When Fe2Zr2CSi2 (C2/m) is calculated with DFT-PBEsol, the density of states within about 0.2 eV of the Fermi energy is 0.473 states/eV per atom.

We ran mBEEF on a (111) film of Fr2 I6 Pt1 (about 13 Å thick (on the ordered crystal's own axes), with Rb for the outermost Fr) and found that its computed band gap is 1.22 eV.

We ran DFT-r2SCAN on vanadium substituting for tantalum in strontium yttrium tantalate (P2₁/c) (1 in 4) and found that its cell length a is 5.785 Å, its b-axis length is 5.845 Å, its lattice constant c is 10.02 Å, its mean distance between the dopant and its 6 nearest neighbours is 1.905 Å and its relative change in mean atomic volume is -1.555 %.

We ran DFT-r2SCAN on the neutral magnesium vacancy in Ag1 Ba2 Mg3 (R3̄m) (24-atom cell) and found that its average outward relaxation of the first-neighbor shell around the defect is 0.175 Å and its maximum atomic displacement in the host lattice is 0.373 Å.

When the (101̄0) N3 Sc2 Zr1 surface (P3̄m1) (8.3 Å film) is calculated with r2SCAN+SOC, the computed band gap is 0.00 eV.

When titanium substituting for silver in orthorhombic AgCNS (1 in 8) is calculated with HISS (remark: doubtful), the computed maximum gap around the Fermi energy is 2.240 eV. Measurements on AgCNS (C2/c) find a band gap of 3.4 eV (powder, nanostructure, diffuse reflectance).

When the neutral germanium vacancy (next to 3 As and 1 Ge) in As2 Ge3 P1 (C2/m) (36-atom cell) is calculated with r2SCAN+D3(BJ) (remark: doubtful: the cell, or its vacuum, may be too small for this result), the computed maximum gap around the Fermi energy is 0.238 eV and the computed energy gap between occupied and unoccupied states is 0.000 eV.

When the (11-20) surface of Ta2WMoC4 (P3m1) (7.4 Å film) is calculated with DFT-r2SCAN, the γ_surf is 3.18 J/m².

When Ge2 Mn1 Ni1 Y1 (I4̄m2) is calculated with DFT-PBEsol, the magnetic moment per atom is 0.60 μB per atom.

We ran DFT-r2SCAN on Ba substituting for K in KRhSe2 (R-3m) (25% Ba) (remark: doubtful) and found that its relative change in mean atomic volume is 0.832 %.

When Au1 Cl6 Cs1 Cu1 Rb1 (I4̄m2) is calculated with DFT-HSE06, the E_f is -1.17 eV/atom.

We ran MS0 on lead substituting for silver (site 1 of 3) in Ag5 Pd2 (C2/m) (1 in 20) and found that its density of states within about 0.4 eV of the Fermi energy is 0.309 states/eV per atom.